| formula | space group | system | theory | remark | result | measured |
|---|---|---|---|---|---|---|
| YInO3 | P63cm | - | LDA | - | high-frequency dielectric constant 4.45 | - |
| NbFeSb half-Heusler | - | - | rev-vdW-DF2 | - | spin moment per Nb atom 0.00 μB; spin moment per Fe atom 0.00 μB | - |
| tetragonal Ho1 O4 V1 | I4₁/amd | - | revPBE+D3 | - | enthalpy of formation -2.9 eV atom⁻¹ | - |
| orthorhombic Cl4 Cu1 Rb2 | Cmce | - | r2SCAN+D3 | - | net spin moment 0.1 μB per atom | - |
| defect chalcopyrite CdIn₂Te₄ | - | - | r²SCAN | - | cell volume per atom 36 Å³/atom | volume 34.10 Å³/atom (diffraction) |
| hexagonal InGaO₃ | P6₃/mmc | - | PBEsol | - | calculated minimum direct band gap 1.75 eV | InGaO3 (β-Ga2O3 type, C2/m): band gap 3.3 eV (approximate) |
| tetragonal Mo1 O5 V1 | P4/n | geometry from r2SCAN+U with rVV10 dispersion | CAM-B3LYP | - | calculated minimum direct band gap 6.60 eV | optical gap 0.9 eV (direct allowed plot, lower of two edges, photoacoustic spectroscopy) |
| hexagonal B2 Co3 Y1 | P6/mmm | - | BEEF-vdW | - | spin moment per Co atom 0.00 μB | - |
| zinc-blende AlP | F-43m | - | vdW-DF2 | - | zone-centre transverse optical phonon frequency 414 cm^-1 | zone-centre TO phonon 54.6 meV (300 K) |
| o-LiBH₄ | - | - | PBE+D3 | - | enthalpy of formation -0.3 eV atom⁻¹ | formation enthalpy -191 kJ/mol (orthorhombic) |
| orthorhombic CaSnO₃ | - | - | r2SCAN+D3 | - | elastic modulus C33 268 GPa; elastic modulus C44 81.7 GPa; elastic modulus C66 101 GPa | - |
| hexagonal Cs2 O12 Te1 W3 | P6₃ | - | LDA | - | length of lattice vector a 7.282 Å; lattice constant c 11.936 Å | a = 7.328, c = 12.408 Å (296 K, diffraction) |
| monoclinic Ba2 Cu1 O6 Te1 | C2/m | - | HSEsol | - | cell volume per atom 14 Å³/atom | Ba2 Cu1 O6 Te1 (I4/m): volume 13.50 Å³/atom (diffraction) |
| MnGeP2 | I-42d | - | r2SCAN+D3 | D3 may have made this false | enthalpy of formation -0.3 eV atom⁻¹ | - |
| monoclinic Cl3 Ga1 | C2/m | - | B3LYP | it relaxed far from the starting structure | length of lattice vector a 18.037 Å; unit cell dimension b 11.133 Å; lattice constant c 10.462 Å; lattice parameter β 135.26 ° | - |
| KBiSe2 | R-3m | - | r2SCAN, corrected for spin-orbit coupling | - | calculated minimum direct band gap 1.24 eV | KBiSe2 (alloy, Fm-3m): band gap 0.84 eV (diffuse reflectance) |